First-principles data

Compound & Symmetry & Case & Theory & Remark & Result & experiment \\
\hline
HfPtSi & No. 216 & - & rev-vdW-DF2 & - & theoretical min. direct gap 2.103 eV & - \\
cubic perovskite strontium zirconium trioxide & - & - & DFT (PBE) & - & lowest optical phonon frequency at Γ (imaginary shown as negative) -74.50 cm-1; ε$_∞$ (isotropic average) 4.587; mean long-wavelength refractive index 2.142; extraordinary minus ordinary refractive index 0.000 & - \\
rutile MoO2 & P42/mnm & - & DFT (PBEsol) & doubtful: the cells may be in different spin or electronic states, so their differences needn't come from the stated change & cell parameter a 4.617 Å; c 3.157 Å & a = 4.847, c = 2.814 Å (diffraction) \\
MnCuCd$_2$ & No. 123 & (001) plane strained biaxially by +2.4% & DFT (PBEsol) & - & magnetization M 0.9 Bohr magnetons per atom & - \\
Pd$_3$Ni$_3$In$_2$Sb$_2$ & No. 25 & - & PET-OMat-S (machine-learned potential) & without LO-TO splitting & highest-frequency Γ mode without LO–TO splitting 274 cm-1 & - \\
Sc$_2$GeSiO$_7$ & No. 8 & under 8 GPa pressure & DFT (PBE) & - & cell parameter a 6.436 Å; lattice parameter b 8.506 Å; c 4.786 Å; density ρ 3.917 g/cm3; mean nearest-neighbour (NN) spacing 1.746 Å; shortest bond length from O to its first coordination sphere 1.604 Å & - \\
TiO2 & P3221 & - & Buckingham (force field) & - & incompressibility 75 GPa & TiO2 (phase not stated): bulk modulus 214 GPa (adiabatic) \\
LiHNb$_2$O$_6$ & No. 146 & under 6 GPa pressure & GW (G0W0@PBE) & - & theoretical min. direct gap 4.448 eV & - \\
tetragonal silicon(IV) sulfide & No. 122 & - & DFT-LDA & - & theoretical min. direct gap 2.787 eV & - \\
Au$_2$Pb & No. 227 & (110) plane strained biaxially by +3.6% & EAM (force field) & without LO-TO splitting & highest-frequency Γ mode without LO–TO splitting 128 cm-1 & - \\
InBNP & P3m1 & - & rev-vdW-DF2 & - & electronic DOS in a window of about ±0.2 eV centered on the Fermi energy 0.223 states/eV per atom; average band velocity magnitude at E$_F$ 9.028 10⁵ m/s & - \\
3C-gallium monophosphide & - & - & PBE+D3 & doubtful & CBM effective mass 0.20 m_e & electron mass 0.25 m_e (n-type, cyclotron mass, B along [100], pulsed-field cyclotron resonance) \\